First-principles data

CoCuIn3 [P3m1] was studied in r2SCAN, where its lattice parameter a equals 4.428 angstrom, its length of lattice vector c equals 5.325 angstrom, its density equals 8.576 g cm⁻³, its mean nearest-neighbour distance equals 2.622 angstrom, its shortest Cu nearest-neighbour distance equals 2.635 angstrom and its maximum distance from Cu to its first-shell neighbors equals 2.944 angstrom.

Within r2SCAN, Sc2HfN2 [Immm] is found to have a lattice parameter a of 3.197 angstrom, a b of 4.484 angstrom, a length of lattice vector c of 9.723 angstrom, a density of 7.063 g cm⁻³ and a mean nearest-neighbour distance of 2.213 angstrom.

Within r2SCAN, HfPdGe [P63mc] is found to have a lattice parameter a of 4.269 angstrom, a length of lattice vector c of 6.628 angstrom, a density of 11.35 g cm⁻³ and a mean nearest-neighbour distance of 2.613 angstrom.

Within r2SCAN, LaOBr [P4/nmm] is found to have a lattice parameter a of 4.141 angstrom, a length of lattice vector c of 7.653 angstrom, a density of 5.941 g cm⁻³, a mean nearest-neighbour distance of 2.698 angstrom, a shortest O nearest-neighbour distance of 2.394 angstrom and a maximum distance from O to its first-shell neighbors of 2.394 angstrom. As measured, it has a = 4.162, c = 7.381 Å (tetragonal layered, powder XRD) and a density of 6.11 g/cm³ (PbFCl type, X-ray density from lattice constants, X-ray diffraction).

LuFCl2 [C2/c] was studied in r2SCAN, where its lattice parameter a equals 8.720 angstrom, its b equals 5.691 angstrom, its length of lattice vector c equals 6.669 angstrom, its density equals 5.640 g cm⁻³, its mean nearest-neighbour distance equals 2.433 angstrom and its cell angle beta (conventional cell) equals 109.5 degrees.

Within r2SCAN, Cd3ZnSe3Te [Pm] is found to have a lattice parameter a of 7.078 angstrom, a b of 4.337 angstrom, a length of lattice vector c of 7.493 angstrom, a density of 5.539 g cm⁻³, a mean nearest-neighbour distance of 2.580 angstrom and a cell angle beta (conventional cell) of 90.32 degrees.

marcasite-type FeSe2 [Pnnm] (at 8 GPa) was studied in r2SCAN, where its lattice parameter a equals 4.692 angstrom, its b equals 5.660 angstrom, its length of lattice vector c equals 3.514 angstrom, its density equals 7.608 g cm⁻³, its mean nearest-neighbour distance equals 2.315 angstrom and its shortest Fe nearest-neighbour distance equals 2.315 angstrom. Experimentally, FeSe2 (Pnnm) has a = 4.789, b = 5.777, c = 3.579 Å (148 K, diffraction, on the paper's own axes). Experimentally, FeSe2 (ferroselite, Pnnm) at ambient pressure has a density of 7.07 g/cm³ (calculated from unit cell, X-ray density).

Within r2SCAN, Y2In [P63/mmc] (-1.2% [1-100] uniaxial strain) is found to have a lattice parameter a of 5.354 angstrom, a length of lattice vector c of 6.785 angstrom, a density of 5.716 g cm⁻³, a mean nearest-neighbour distance of 3.193 angstrom, a shortest Y nearest-neighbour distance of 3.093 angstrom and a maximum distance from Y to its first-shell neighbors of 3.564 angstrom. When unstrained Y2In (P63/mmc) is measured, a = 5.37, c = 6.79 Å (diffraction).